Simulation summary

Calculations on Rh2Au in P-3m1 with PBEsol+DMFT yield a largest paramagnetic-state d-shell local moment at long times of 0.188 Bohr magnetons, a largest instantaneous d-shell magnetic moment of 1.317 Bohr magnetons and a mass enhancement m*/m of 1.263.

Calculations on 1T-vanadium disulfide in P-3m1 with SCAN+rVV10 yield a D(E) averaged from about 0.2 eV below to about 0.2 eV above EF of 0.723 states/eV per atom and an average band velocity magnitude at EF of 3.147 10⁵ m/s.

Calculations on Mn2CoInN in P4/mmm with DFT-PBEsol yield a theoretical density of 8.816 g/cc, an avg. NN distance rNN of 2.062 Å, a lattice parameter along the a axis of 3.783 Å, a cell parameter along the c axis of 3.917 Å and an average nearest-neighbor distance at the 2-coordinate Co site of 1.958 Å.

Calculations on Fe9Mo3Co2 in Amm2 (under 5 GPa) with PET-OMat-S (machine-learned potential) yield a cell volume per atom of 11.9 A^3/atom.

With DFT-PBEsol, we obtain for TiVGe2 in Pmm2 (biaxially strained by -1.5% in the (100) plane) a cell volume per atom of 14.7 A^3/atom.

With optPBE-vdW, we obtain for LiTiCoSn in F-43m an electron band mass of 4.35 mₑ.

Calculations on Sc3IrO in R-3c with SevenNet-0 (machine-learned potential) (remark: without LO-TO splitting) yield a maximum zone-center phonon frequency (no LO-TO splitting) of 368 cm^-1.

Calculations on CaYIr2Ga in Imm2 with DFT (LDA) yield a D(E) averaged from about 0.2 eV below to about 0.2 eV above EF of 0.543 states/eV per atom.

Calculations on Mo2Co5Rh in Amm2 (biaxially strained by +1% in the (010) plane) with DFT-PBEsol yield a cell volume per atom of 11.7 A^3/atom.

Calculations on palladium monosilicide in P6_3/mmc (under 3 GPa) with DFT-PBEsol yield a cell volume per atom of 15.1 A^3/atom. In experiments on PdSi (Pnma) at ambient pressure, the volume is 14.51 Å³/atom (diffraction).

Calculations on BeCd3Zn6S10 in Pm with PET-MAD-S 1.6+D3(BJ) (machine-learned potential) yield a Hill shear modulus of 27.29 GPa, a Hill-averaged Young's modulus of 72.77 GPa, a Poisson's ratio from the Hill-averaged bulk and shear moduli of 0.333, an aggregate compressional wave velocity VP of 5.016 km/s, a transverse acoustic velocity vT in polycrystalline form of 2.508 km/s and a Debye temperature ΘD from the average sound velocity of 307.2 K.

With DFT-PBEsol, we obtain for Fe5Ga in P4/mmm a cell volume per atom of 11.3 A^3/atom.